AlBO3 (R-3c): theory against experiment

Volume: calculated: r2SCAN 7.06 Å³/atom | lab: 7.91 Å³/atom (diffraction)